{"compound": "ramsdellite titanium dioxide", "system": "+2.4% [001] uniaxial strain", "measured": "TiO2 (Pnma): a = 9.459, b = 2.958, c = 4.902 Å (diffraction, on the paper's own axes); unstrained TiO2 (TiO2-R (ramsdellite), Pnma): density 3.87 g/cm³", "method": "HSE06", "a-axis lattice constant [Å]": 9.320, "length of lattice vector b [Å]": 2.950, "c-axis length [Å]": 5.010, "ρ [g cm⁻³]": 3.851, "mean nearest-neighbor separation [Å]": 1.885, "shortest bond length from Ti to its first coordination sphere [Å]": 1.881}
{"compound": "Mn2Cu2N", "space_group": "P4/mmm, tetragonal", "method": "PBEsol", "a-axis lattice constant [Å]": 3.855, "c-axis length [Å]": 3.751, "ρ [g cm⁻³]": 7.475, "mean nearest-neighbor separation [Å]": 2.059}
{"compound": "Y5LiIn4", "space_group": "P4/mmm, tetragonal", "system": "at a pressure of 3 GPa", "method": "r2SCAN", "a-axis lattice constant [Å]": 3.570, "c-axis length [Å]": 19.58, "ρ [g cm⁻³]": 6.062, "mean nearest-neighbor separation [Å]": 3.179, "shortest bond length from In to its first coordination sphere [Å]": 3.166, "maximum first-shell In–neighbour separation r_max [Å]": 4.033}
{"compound": "Fe8Co", "space_group": "I4/mmm, tetragonal", "method": "r2SCAN", "a-axis lattice constant [Å]": 8.571, "c-axis length [Å]": 2.840, "ρ [g cm⁻³]": 8.050, "mean nearest-neighbor separation [Å]": 2.454}
{"compound": "SnTiF6", "space_group": "Fm-3m, cubic", "method": "r2SCAN", "a-axis lattice constant [Å]": 8.525, "ρ [g cm⁻³]": 3.008, "mean nearest-neighbor separation [Å]": 1.943}
{"compound": "Co3Zn2Sn", "space_group": "P-3m1", "method": "PBEsol", "a-axis lattice constant [Å]": 4.114, "c-axis length [Å]": 5.071, "ρ [g cm⁻³]": 9.525, "mean nearest-neighbor separation [Å]": 2.464}
{"compound": "zircon-type ytterbium arsenate", "measured": "a = 6.971, c = 6.243 Å (293 K, diffraction)", "method": "HSE06", "a-axis lattice constant [Å]": 6.952, "c-axis length [Å]": 6.222, "ρ [g cm⁻³]": 6.891, "mean nearest-neighbor separation [Å]": 1.781, "shortest bond length from Yb to its first coordination sphere [Å]": 2.248, "maximum first-shell Yb–neighbour separation r_max [Å]": 2.372}
{"compound": "Fe3Co4Ge2", "space_group": "P-3m1, trigonal", "method": "PBEsol", "a-axis lattice constant [Å]": 3.972, "c-axis length [Å]": 7.376, "ρ [g cm⁻³]": 9.038, "mean nearest-neighbor separation [Å]": 2.425}